{"formula": "alpha-CF4", "sg": "C2/c", "case": "at 4 GPa", "xc": "r2SCAN+D3(BJ)", "remark": "without LO-TO splitting", "highest Γ-point phonon frequency [cm-1]": 1311}
{"formula": "PdPt3Te4", "sg": "C2/m", "xc": "HSE06", "mean atomic volume [Å3/atom]": 21.5}
{"formula": "In4Al2N5P", "sg": "P3m1", "xc": "r²SCAN", "length of lattice vector a [Å]": 3.518, "cell length c [Å]": 17.19, "mass density [g/cc]": 5.534, "average distance from each atom to its closest neighbor [Å]": 2.064}
{"formula": "CuIn", "sg": "P63/mmc", "case": "+1.5% uniaxial strain along [1-100]", "xc": "GGA-PBEsol", "electronic DOS in a window of about ±0.2 eV centered on the Fermi energy [states/eV per atom]": 0.437, "mean Fermi speed [10⁵ m/s]": 10.15, "strain energy E_s [meV/atom]": 0.286, "σ_uniaxial (tensile > 0) [GPa]": 0.411}
{"formula": "Fe3Ge", "sg": "Pm-3n", "xc": "MS-B86bl", "electronic DOS in a window of about ±0.2 eV centered on the Fermi energy [states/eV per atom]": 0.476, "spin polarisation near the Fermi level [%]": -26.23, "highest spin magnetic moment among all atomic sites [Bohr magnetons]": 2.617, "observed": "Fe3Ge (Pm-3m): ordered moment 2.2 μB (for Fe, magnetization and Mossbauer spectroscopy)"}
{"formula": "Bi2Sc2AlN5", "sg": "R3m", "xc": "BEEF-vdW", "heat of formation [eV per atom]": -0.47}
{"formula": "Sc2InAlN4", "sg": "R-3m", "case": "under biaxial strain of +0.75% in the (0001) plane", "xc": "r²SCAN", "theoretical minimum direct energy gap [eV]": 2.571}
{"formula": "Ti3HfCu2", "sg": "P4/mmm", "case": "in the Sc3HfCu2 lattice", "xc": "HSE06", "theoretical bandgap energy [eV]": 0.00}
{"formula": "BaMnGa2Ge", "sg": "P4/mmm", "case": "+2.4% biaxial (100) strain at constant perpendicular cell length", "xc": "HSE06", "min. optical phonon freq. at Γ (imag. as negative) [cm-1]": 101.0}
{"formula": "Ca2SiO4 (C2S)", "sg": "Fddd", "xc": "HSE06", "elastic-constant Debye temperature T_D [K]": 560.1}
{"formula": "Ga3Al2N4P", "sg": "Cm", "xc": "HSE06", "theoretical bandgap energy [eV]": 1.27}
{"formula": "CaZrO3 (calcium zirconium oxide)", "sg": "R-3", "xc": "HSE06", "mean atomic volume [Å3/atom]": 13.6, "observed": "CaZrO3 (Pm-3m): volume 12.99 Å³/atom (diffraction)"}